| Compound | Space group | System | Method | Remark | Result | experiment |
|---|---|---|---|---|---|---|
| Hf₂SSe₂Te | #156 | - | rVV10 | - | volume per atom 26.3 A^3/atom | - |
| AuCo₂Fe₂Ti | #44 | +2% biaxial strain in the (001) plane, other dimensions held | rev-vdW-DF2 | doubtful | near-Fermi-level density of states (DOS, window half-width ≈ 0.2 eV) 0.790 states/eV per atom; degree of spin polarisation around E_F -48.71 %; maximum spin magnetic moment on a single atom 2.366 μ_B | - |
| ω-iron | - | - | GGA-PBEsol | doubtful | wavenumber of the lowest-lying optical phonon at the Brillouin zone centre (negative if imaginary) 138.7 cm-1 | - |
| Ag₂Tl₂Rb₃CsTe₄ | #6 | - | PBE0-1/3 | - | theoretical VBM–CBM gap 3.12 eV | - |
| AlScB₂N₄ | #6 | - | r²SCAN | - | direction-averaged hole mass m_h (harmonic mean) 1.317 mₑ | - |
| Hg3ZnSe3Te | Pm | - | r2SCAN+SOC | - | E_form -0.37 eV atom⁻¹ | - |
| AuCa₂O₂Br | #166 | -1.5% biaxial strain in the (0001) plane | vdW-DF3-opt2 | - | energy relative to the unstrained structure 3.643 meV per atom; average in-plane stress (tensile positive) -1.944 GPa | - |
| CdLiRbO₂ | #12 | +2% biaxial strain in the (001) plane | r²SCAN | - | energy relative to the unstrained structure 4.238 meV per atom; average in-plane stress (tensile positive) 2.045 GPa | - |
| TiZr₂HfN₄ | #65 | - | HISS | - | volume per atom 11.2 A^3/atom | - |
| WTiN₂ | #25 | - | SCAN+rVV10 | - | E_form -1.23 eV atom⁻¹ | - |
| MoOBr2I2 | C2/m | - | vdW-DF-cx | - | theoretical VBM–CBM gap 0.00 eV | - |
| Ag2LaCu | F-43m | - | r²SCAN | - | near-Fermi-level density of states (DOS, window half-width ≈ 0.2 eV) 0.596 states/eV per atom; Fermi-surface average of v_F 4.691 10⁵ m/s | - |
| Ag2ZnSnS4 | I-42m | +1% biaxial strain in the (110) plane, other dimensions held | r²SCAN | without LO-TO splitting | highest Γ-point phonon frequency 331 cm-1 | - |
| K4AuHCl2 | P2/m | - | MACE-MPA-0 (machine-learned potential) | - | E_form -1.11 eV atom⁻¹ | - |
| RbLiZrF6 | P312 | - | SCAN0 | - | volume per atom 16.8 A^3/atom | - |
| Al₂Cu₂S₂TeSe | #1 | - | WC | - | theoretical VBM–CBM gap 1.05 eV | - |
| CoIrV | #194 | +0.75% biaxial strain in the (0001) plane | HSE | - | near-Fermi-level density of states (DOS, window half-width ≈ 0.2 eV) 0.433 states/eV per atom; energy relative to the unstrained structure 2.671 meV per atom; average in-plane stress (tensile positive) 4.925 GPa | - |
| MgTe (magnesium telluride) | #136 | - | PET-OMat-S (machine-learned potential) | - | volume per atom 36.1 A^3/atom | MgTe (P63mc): volume = 33.00 Å³/atom (diffraction) |
| HgZn4Te4S | I-4 | - | HSE | - | volume per atom 28.0 A^3/atom | - |
| CsCd4Bi3 | P4/mmm | - | PET-MAD-S 1.6 (machine-learned potential) | - | volume per atom 34.0 A^3/atom | - |
| LiIr₂Zr | #123 | on the lattice of ZrIr2Zn | LAK | doubtful | Fermi-surface average of v_F 4.332 10⁵ m/s | - |
| NiRu₃Y₂ | #166 | on the lattice of Sc2Ru3Ni | GGA-PBEsol | - | near-Fermi-level density of states (DOS, window half-width ≈ 0.2 eV) 0.613 states/eV per atom; Drude plasma energy ħω_p averaged over directions 3.641 eV; ab-plane unscreened plasma frequency 4.258 eV; ω_p ∥ c 1.873 eV; ⟨ρλ⟩ (orientational average) 16.88 10⁻¹⁶ Ω m²; ρλ figure of merit for basal-plane transport 12.43 10⁻¹⁶ Ω m² | - |
| LaAg4In | F-43m | - | r²SCAN | - | length of lattice vector a 7.976 Å; D_calc 8.969 g/cm³; average nearest-neighbour interatomic distance 2.976 Å; mean separation ⟨d⟩ between silver and its 6 closest neighbors 2.820 Å | - |
| Ba2InO3Cl | P4/nmm | - | vdW-DF-C09 | - | theoretical smallest direct gap 2.413 eV | - |